Calculated properties

GW (G0W0@r2SCAN) gives a Se$_\text{S}$ center (site 2 of 3) in As$_{2}$S$_{5}$ in C2/c, monoclinic (Se doping level: 10%) a computed width of the largest electronic gap close to E$_{F}$ of 2.261 eV and a computed HOMO-LUMO energy gap ΔE$_{HL}$ of 2.261 eV. Experimentally, undoped As2S5 (amorphous) has an optical gap of 2.2 eV (optical absorption edge).

HSE12+SOC predicts that Cd$_{2}$Hg$_{2}$SSe$_{3}$ in P3m1, trigonal has a computed width of the largest electronic gap close to E$_{F}$ of 0.751 eV and a computed HOMO-LUMO energy gap ΔE$_{HL}$ of 0.751 eV.

r2SCAN gives a v$_\text{Cs}^{×}$ center (next to 1 Br, 3 Cl and 2 H) in Cs$_{4}$HCl$_{2}$Br in P2/m, monoclinic (supercell of 32 atoms) a computed width of the largest electronic gap close to E$_{F}$ of 3.755 eV and a computed HOMO-LUMO energy gap ΔE$_{HL}$ of 0.000 eV.

LDA predicts that N substituting for O (site 1 of 3) in SrNb2O6 in C2/m (1 in 18) has a computed width of the largest electronic gap close to E$_{F}$ of 2.050 eV and a computed HOMO-LUMO energy gap ΔE$_{HL}$ of 0.194 eV. Measurements on undoped SrNb2O6 (P21/c) find a band gap of 4.18 eV (powder, UV-vis diffuse reflectance absorption edge).

HSE06 predicts that a Sb$_\text{Te}$ center (next to 2 Be and 2 Zn) in BeZn$_{3}$Te$_{4}$ in P$\bar{4}$m2, tetragonal (1-in-16 replacement) has a computed width of the largest electronic gap close to E$_{F}$ of 2.236 eV and a computed HOMO-LUMO energy gap ΔE$_{HL}$ of 0.000 eV.

evGW@r2SCAN predicts that Mg2C in Fm-3m has a computed width of the largest electronic gap close to E$_{F}$ of 1.073 eV and a computed HOMO-LUMO energy gap ΔE$_{HL}$ of 1.073 eV.

HSE06 gives a W$_\text{Ge}$ center (site 1 of 2) in GeSe$_{2}$ in Fdd2, orthorhombic (1-in-12 replacement) (remark: doubtful) a computed width of the largest electronic gap close to E$_{F}$ of 1.141 eV. In the lab, undoped GeSe2 (amorphous) shows an optical gap of 2.1 eV (298 K).

DD-r2SCANH gives N$_{5}$S$_{5}$Cl in C2/c, monoclinic a computed width of the largest electronic gap close to E$_{F}$ of 2.685 eV and a computed HOMO-LUMO energy gap ΔE$_{HL}$ of 2.685 eV.

HSE06 gives BeZn$_{5}$S$_{3}$Se$_{3}$ in Cm, monoclinic a computed width of the largest electronic gap close to E$_{F}$ of 2.905 eV and a computed HOMO-LUMO energy gap ΔE$_{HL}$ of 2.905 eV.

DSH predicts that a Sr$_\text{Ba}$ center in BaLa$_{2}$S$_{4}$ in I$\bar{4}$2d, tetragonal (1-in-4 replacement) has a computed width of the largest electronic gap close to E$_{F}$ of 3.387 eV and a computed HOMO-LUMO energy gap ΔE$_{HL}$ of 3.387 eV.

HSE06 predicts that a v$_\text{Sn}^{×}$ center (site 2 of 2) in a sheet of SnGeSe$_{2}$ (supercell of 32 atoms) (remark: doubtful: the k-mesh, or the interpolation on it, may be too coarse) has a computed width of the largest electronic gap close to E$_{F}$ of 0.966 eV.

HSE06 gives a Ge$_\text{P}$ center (next to 2 Al and 2 In) in In$_{5}$Al$_{3}$P$_{2}$As$_{6}$ in Cm, monoclinic (1-in-4 replacement) a computed width of the largest electronic gap close to E$_{F}$ of 1.043 eV and a computed HOMO-LUMO energy gap ΔE$_{HL}$ of 0.000 eV.

HSE06 gives a S$_\text{I}$ center (next to 4 K and 2 Na) in K$_{3}$Na$_{2}$I$_{5}$ in Immm, orthorhombic (1-in-15 replacement) a computed width of the largest electronic gap close to E$_{F}$ of 2.824 eV, a computed HOMO-LUMO energy gap ΔE$_{HL}$ of 1.785 eV and a net spin magnetization integrated over the cell of 1 Bohr magnetons.

PBEsol gives a Zn$_\text{Ge}$ center (4-fold site) in Ge$_{3}$N$_{4}$ in I4$_{1}$/amd, tetragonal (1-in-12 replacement) a computed width of the largest electronic gap close to E$_{F}$ of 1.888 eV and a computed HOMO-LUMO energy gap ΔE$_{HL}$ of 0.000 eV.

DSH predicts that thortveitite-type Sc$_{2}$Ge$_{2}$O$_{7}$ has a computed width of the largest electronic gap close to E$_{F}$ of 7.878 eV and a computed HOMO-LUMO energy gap ΔE$_{HL}$ of 7.878 eV.

HSE06 gives a P$_\text{O}$ center (site 2 of 2) in MgIn$_{2}$GeO$_{6}$ in R3, rhombohedral (1-in-24 replacement) a computed width of the largest electronic gap close to E$_{F}$ of 1.652 eV, a computed HOMO-LUMO energy gap ΔE$_{HL}$ of 1.652 eV, a net spin magnetization integrated over the cell of 1 Bohr magnetons and a maximum site-projected spin moment of 0.400 Bohr magnetons.

DD-RSH-CAM gives a N$_\text{O}$ center (site 2 of 3) in BaCaHf$_{2}$O$_{6}$ in Imm2, orthorhombic (1-in-18 replacement) (remark: doubtful) a computed width of the largest electronic gap close to E$_{F}$ of 3.558 eV.

r2SCAN+rVV10 predicts that vanadium incorporated on the Zr sublattice (site 2 of 2) in Lu$_{4}$Zr$_{3}$O$_{12}$ in P$\bar{1}$, triclinic (1-in-6 replacement) has a computed width of the largest electronic gap close to E$_{F}$ of 1.490 eV and a computed HOMO-LUMO energy gap ΔE$_{HL}$ of 0.945 eV.

HSE06 predicts that In$_{5}$AlAs$_{4}$Sb$_{2}$ in P1, triclinic has a computed width of the largest electronic gap close to E$_{F}$ of 0.371 eV and a computed HOMO-LUMO energy gap ΔE$_{HL}$ of 0.371 eV.

HSE06 predicts that a v$_\text{P}^{×}$ center in LiCdPSe$_{4}$ in I$\bar{4}$, tetragonal (supercell of 35 atoms) (remark: doubtful) has a computed width of the largest electronic gap close to E$_{F}$ of 1.108 eV.

LDA gives a v$_\text{Sc}^{×}$ center in SrSc$_{2}$O$_{4}$ in Cmcm, orthorhombic (supercell of 42 atoms) a computed width of the largest electronic gap close to E$_{F}$ of 2.563 eV and a computed HOMO-LUMO energy gap ΔE$_{HL}$ of 0.000 eV.

HSE06 predicts that a Cl$_\text{S}$ center in Cu$_{2}$ZnSiS$_{2}$Se$_{2}$ in C2, monoclinic (Cl doping level: 6.25%) (remark: doubtful: the cells may differ in a second way, such as a distortion that only some of them made, so their differences needn't come from the stated change) has a computed width of the largest electronic gap close to E$_{F}$ of 1.938 eV.

HSE06 predicts that an Ag$_\text{Al}$ center in calcium titanate-type MgAl$_{2}$O$_{4}$ (1-in-12 replacement) has a computed width of the largest electronic gap close to E$_{F}$ of 4.231 eV and a computed HOMO-LUMO energy gap ΔE$_{HL}$ of 1.546 eV.

LDA predicts that a Hg$_\text{Zn}$ center (site 1 of 4) in Cd$_{2}$Zn$_{4}$S$_{3}$Se$_{3}$ in Pm, monoclinic (1-in-8 replacement) has a computed width of the largest electronic gap close to E$_{F}$ of 0.859 eV and a computed HOMO-LUMO energy gap ΔE$_{HL}$ of 0.859 eV.